{"compound": "Cu3Co3FeNb", "space_group": "No. 115", "method": "MACE-MPA-0 (machine-learned potential)", "volume per atom [Å3/atom]": 12.2}
{"compound": "La2ReO5", "space_group": "P4/n", "method": "DFT (PBEsol)", "volume per atom [Å3/atom]": 14.3}
{"compound": "TaScSn2O6", "space_group": "No. 38", "method": "DFT (PBE)", "harmonic average of the effective mass of holes over crystal directions [m0]": 0.601}
{"compound": "Pt3SSe5", "system": "freestanding sheet, with the lattice vectors of Sn3SSe5", "method": "DFT (PBEsol)", "calculated minimum vertical band gap [eV]": 1.298}
{"compound": "rutile TiO2", "space_group": "P42/mnm", "system": "+1% biaxial strain in the (001) plane", "method": "PET-MAD-S 1.6 (machine-learned potential)", "volume per atom [Å3/atom]": 10.5, "measured": "unstrained TiO2 (P42/mnm): volume = 10.41 Å³/atom (diffraction)"}
{"compound": "ZnTe", "space_group": "F-43m", "system": "+1.6% biaxial strain in the (001) plane", "method": "bond-order (force field)", "volume per atom [Å3/atom]": 27.7, "measured": "unstrained ZnTe (F-43m): volume = 28.22 Å³/atom (diffraction)"}
{"compound": "NaCl-type rubidium hydride", "system": "(001) plane strained biaxially by -0.75%", "method": "vdW-DF-cx", "volume per atom [Å3/atom]": 26.7, "measured": "unstrained RbH (Fm-3m): volume = 27.50 Å³/atom (diffraction)"}
{"compound": "ferberite (FeWO4)", "space_group": "P2/c", "system": "spins alternating (001) planes", "method": "DFT (PBE)", "highest spin moment of any atom [μB]": 3.523, "energy relative to the ferromagnetically initialized state [meV per Fe atom]": 62.16, "measured": "FeWO4 (P2/c): ordered moment = 4.75 μB (for Fe, 30 K, neutron powder diffraction)"}
{"compound": "SnGe", "space_group": "No. 186", "method": "DFT-LDA", "bulk modulus B_0 [GPa]": 57}
{"compound": "B2 CoFe", "space_group": "Pm-3m", "system": "-3.6% biaxial strain in the (001) plane", "method": "DFT (PBEsol)", "total magnetic moment per atom [μB/atom]": 2.17, "measured": "unstrained CoFe (Pm-3m): saturation moment per atom = 2.42 μB (ordered alloy)"}
{"compound": "AlB2-type holmium diboride", "system": "(0001) plane strained biaxially by -1%", "method": "DFT (r2SCAN)", "average Fermi velocity [10⁵ m/s]": 5.776, "highest spin moment of any atom [μB]": 3.963, "strain energy per atom [meV/atom]": 3.115, "mean in-plane stress σ_∥ (positive = tensile) [GPa]": -4.138}
{"compound": "InGeSbTe4", "space_group": "No. 119", "method": "PET-OMAD-S (machine-learned potential)", "remark": "without LO-TO splitting", "maximum zone-center phonon frequency (no LO-TO splitting) [cm-1]": 127}
{"compound": "W2S3Te", "space_group": "No. 156", "method": "r2SCAN+rVV10", "volume per atom [Å3/atom]": 19.8}
{"compound": "Ga4InN5", "space_group": "R-3m", "system": "+1% biaxial strain in the (0001) plane, other dimensions held", "method": "HSEsol", "calculated minimum vertical band gap [eV]": 1.996, "measured": "Ga4InN5 (alloy, P63mc): band gap = 2.66 eV (film, 45 nm, band-edge photoluminescence peak)"}
{"compound": "W3NbS7Se", "space_group": "P3m1", "system": "-1% biaxial strain in the (0001) plane", "method": "r2SCAN+D3(BJ)", "density of electronic states g(E) within roughly 0.4 eV on either side of the Fermi level [states/eV per atom]": 0.185, "strain energy per atom [meV/atom]": 3.531, "mean in-plane stress σ_∥ (positive = tensile) [GPa]": -2.967}
{"compound": "cubic perovskite cesium lead bromide", "system": "(001) plane strained biaxially by -0.75%", "method": "AM05", "harmonic average of the effective mass of holes over crystal directions [m0]": 0.150, "strain energy per atom [meV/atom]": 0.835, "mean in-plane stress σ_∥ (positive = tensile) [GPa]": -0.431, "measured": "unstrained CsPbBr3 (Pnma): hole mass = 0.24 m_e (single crystal, angle-resolved photoelectron spectroscopy)"}
{"compound": "hexagonal cadmium selenide", "method": "PET-OMAD-S (machine-learned potential)", "volume per atom [Å3/atom]": 28.2, "measured": "volume = 28.05 Å³/atom (diffraction)"}
{"compound": "Pt3PbCaO8", "space_group": "No. 160", "method": "HSE06@PBE", "calculated bandgap [eV]": 1.72}
{"compound": "Ga2PAs", "space_group": "No. 5", "method": "hybrid DFT (HSE06)", "calculated minimum vertical band gap [eV]": 1.757, "measured": "GaP0.5As0.5 (alloy, F-43m): smallest direct gap = 2.04 eV (polycrystal, 1e+17 carriers per cm³, 300 K, electroreflectance)"}
{"compound": "β-gallium(II) sulfide", "system": "under biaxial strain of +2% in the (0001) plane, other dimensions fixed", "method": "PBE+D3(BJ)", "remark": "without LO-TO splitting", "maximum zone-center phonon frequency (no LO-TO splitting) [cm-1]": 354, "measured": "unstrained GaS (layered hexagonal, P63/mmc): highest zone-centre phonon = 359 cm⁻¹ (Raman spectroscopy)"}
{"compound": "SnNiCuAg", "space_group": "No. 160", "system": "P = 5 GPa", "method": "MACE-MPA-0 (machine-learned potential)", "volume per atom [Å3/atom]": 15.0}
{"compound": "ScZn2Se3F", "space_group": "P-6m2", "system": "at 8 GPa", "method": "hybrid DFT (HSE06)", "calculated minimum vertical band gap [eV]": 2.297}
{"compound": "GaRu2P", "space_group": "No. 4", "method": "MACE-MPA-0 (machine-learned potential)", "volume per atom [Å3/atom]": 13.8}
{"compound": "Ga3As2Sb", "space_group": "No. 119", "method": "DFT (PBEsol)", "remark": "doubtful", "elastic stiffness constant C44 [GPa]": 43.59, "ν_VRH": 0.252, "empirically predicted hardness H_V [GPa]": 5.304, "polycrystalline longitudinal sound velocity [km s⁻¹]": 4.422, "polycrystalline shear wave velocity [km s⁻¹]": 2.547, "θ_D from elastic constants [K]": 289.6}